DFT results

cubic AuAg₃In₈(111) slab (Pm-3m, No. 221), slab thickness = 3.8 Å
functional: HSE06
remark: doubtful: it includes the strain energy of another functional's geometry
surface energy: 0.52 J/m2

AgAuSn (F-43m)
functional: HSE06
density of states within about 0.4 eV of the Fermi level: 0.336 states/eV per atom

monoclinic ZrV₆MnFe (Cm, No. 8)
functional: SevenNet-l3i5 (machine-learned potential)
transverse speed of sound in a polycrystal: 2.004 km/s
elastic Debye temperature: 282.4 K

orthorhombic Eu₂CoRu₃Si₄ (C222, No. 21)
functional: SevenNet-l3i5 (machine-learned potential)
formation energy: -0.73 eV/atom

orthorhombic YZr₅Zn₆(001) slab (Immm, No. 71), slab thickness = 21.2 Å
functional: PET-MAD-S 1.6 (machine-learned potential)
surface energy: 1.84 J/m2

hexagonal Mg₃Y₃IrPt₂(10-10) slab (P-62m, No. 189), slab thickness = 18.9 Å
functional: HSE06
computed band gap: 0.00 eV

orthorhombic Ca₅Cu₂In (Fmmm, No. 69), neutral calcium vacancy defect (9-fold site), 32-atom supercell, referenced to the pure elements
functional: PET-OMat-S (machine-learned potential)
formation energy: 1.50 eV

monoclinic Co₃Cu₂NiAl₆ (Pm, No. 6)
functional: MACE-MPA-0 (machine-learned potential)
transverse speed of sound in a polycrystal: 3.477 km/s
elastic Debye temperature: 504.0 K

trigonal RbScFeCl₆ (P312, No. 149)
functional: WC
largest spin moment on one atom: 3.398 μB

tetragonal Ag₂CdSiS₄(100) slab (I-42m, No. 121), slab thickness = 8.3 Å
functional: HSE06
electron affinity: 5.26 eV

wolframite NiWO₄, lithium dopant on a nickel site, 1 of 4 replaced
functional: r2SCAN+rVV10
remark: not the ground state
computed widest gap near the Fermi level: 1.614 eV
computed gap between filled and empty levels: 0.000 eV
expt.: NiWO4 (P2/c): optical gap 3.0 eV (from a Tauc plot that assumes an indirect gap, at room temperature, by optical absorption, on a platelet of compacted powder)

monoclinic CuP₂(001) slab (P2₁/c, No. 14), slab thickness = 10.3 Å
functional: r2SCAN
mean distance to the nearest neighbour: 2.204 Å
distance between the film's outermost nuclei: 9.347 Å
shortest distance between two atoms: 2.135 Å